Computed values

formula  space group  lab value  method  result
Li6CuB4O10  P-1  -  r2SCAN meta-GGA  CBM effective mass 29.00 mₑ
Pd3CrSe4  P-43m, no. 215  -  HSE06 hybrid DFT  calculated electronic band gap 0.00 eV
LaCuZn2Ga  Imm2, no. 44  -  r2SCAN meta-GGA  ε1 at 633 nm -5.9; Im(ε) at 633 nm 17
Pu3Ga4Al7  C2/m, no. 12  -  r2SCAN meta-GGA  density of electronic states at εF 0.54 per eV per atom
GdIn3S6  P21/m, no. 11  -  r2SCAN meta-GGA  volume 21.9 Å³/atom
AgVOF4  P21/c, no. 14  -  r2SCAN meta-GGA  hole effective mass along b 4.4 mₑ; hole eff. mass (a direction) 4.5 mₑ
MgNi(TeO3)2  C2/c  -  HSE06 hybrid DFT  calculated electronic band gap 3.81 eV
Ni3PtSi4  P21/m, no. 11  -  r2SCAN meta-GGA  number of 3d electrons per nickel atom in filled states 8.9; occupied Ni 3d band center relative to the Fermi level -3.03 eV; number of 5d electrons per platinum atom in filled states 8.9; occupied Pt 5d band center relative to the Fermi level -5.19 eV; number of 3p electrons per silicon atom in filled states 2.9; occupied Si 3p band center relative to the Fermi level -4.86 eV
Y2RhSn2  C2/m, no. 12  -  r2SCAN meta-GGA  reflectance (λ = 450 nm) 45 %; reflectance (λ = 550 nm) 45 %; reflectance (λ = 633 nm) 47 %; reflectance (λ = 650 nm) 47 %
Rb2LaCu3F12  R-3m, no. 166  -  HSE06 hybrid DFT  calculated electronic band gap 0.00 eV
Mg3MnRh3  R-3m, no. 166  -  r2SCAN meta-GGA  shortest Mg–Rh distance 2.64 angstrom; shortest Mn–Rh distance 2.64 angstrom
SrMgCu2Zn  Imm2, no. 44  -  r2SCAN meta-GGA  reflectance (λ = 450 nm) 58 %; reflectance (λ = 550 nm) 75 %; reflectance (λ = 633 nm) 76 %; reflectance (λ = 650 nm) 76 %
ZnHf(SO4)3  R3c, no. 161  -  r²SCAN shifted to the HSE06 gap  zero-frequency electronic refractive index 1.60; electronic part of the relative permittivity (εel) 2.55; refractive index n (λ = 589 nm) 1.61; Δn (long-wavelength limit) 0.004; Δn(589 nm) 0.004; Abbe number (νd) 60
VCrAl  C2/m, no. 12  -  r²SCAN shifted to the HSE06 gap  zero-frequency electronic refractive index 5.28; electronic part of the relative permittivity (εel) 27.9; refractive index n (λ = 589 nm) 5.53; Δn (long-wavelength limit) 0.222; Δn(589 nm) 1.474; direct absorption edge (α = 1 μm⁻¹) 0.78 eV
YbPd2Sn  Fm-3m, no. 225  volume 17.60 Å³/atom (diffraction)  r2SCAN meta-GGA  volume 18.9 Å³/atom
ScMgAu2  Fm-3m  -  r2SCAN meta-GGA  free-carrier plasma frequency 6.76 eV; square root of the mean-square Fermi velocity 8.31 ×10⁵ m/s; λ × ρ0 9.22 ×10⁻¹⁶ Ω m²